Calculated properties

ordered Sc0.5In0.25Al0.25N [No. 10]; GGA-PBEsol; isotropic shear modulus μ (Hill approximation) 129.6 GPa; Hill-averaged Young's modulus 323.2 GPa; Poisson's ratio (Voigt–Reuss–Hill average) 0.246; polycrystalline longitudinal elastic wave velocity vl 8.378 km/s; aggregate shear-wave velocity VS 4.860 km/s
TiSiO4 [Cmmm]; MS2; computed bandgap energy 1.46 eV
CaH12O6Cl2 [P321]; GGA-PBEsol; volume per atom 9.7 Å³ per atom [experiment: volume 10.12 Å³/atom (diffraction)]
eta2-AlCu [No. 12], +4.5% uniaxial strain along [001], other dimensions held; EAM (force field); E_strain 17.54 meV per atom; axial stress under uniaxial loading (tensile positive) 9.107 GPa
Sc2AlGa3N6 [P2/m]; GGA-PBEsol; bulk modulus B0 223 GPa
ordered Zn3Mo0.5W0.5N4 [No. 6], +1.5% biaxial strain in the (010) plane, other dimensions held; r²SCAN; computed Eg^dir 2.796 eV
zinc blende cadmium sulfide [No. 216], at 4 GPa; GW (G0W0@PBE); computed bandgap energy 2.08 eV [experiment: CdS (zincblende, F-43m) at ambient pressure: band gap 2.31 eV (direct)]
ordered Mg0.2Cd0.8Se [No. 119], +2% uniaxial strain along [110]; vdW-DF-cx; computed bandgap energy 0.91 eV
PtAu intermetallic [No. 221]; GGA-PBEsol; volume per atom 16.0 Å³ per atom
CrNbS4 [Cmmm], +1% uniaxial strain along [001]; GGA-PBEsol; length of lattice vector a 8.008 Å; cell parameter along the b axis 8.132 Å; lattice parameter c 3.391 Å; volumetric mass density 4.108 g/cm³; mean NN distance 2.332 Å; minimum first-shell distance around Cr 2.293 Å
AlB2-type holmium diboride, +2% biaxial strain in the (0001) plane, other dimensions held; WC; Fermi-surface average of vF 0.486 10⁵ m/s; largest local spin magnetic moment μ_spin 3.774 μ_B
TaSi2C2Sn [No. 44]; GGA-PBEsol; volume per atom 14.5 Å³ per atom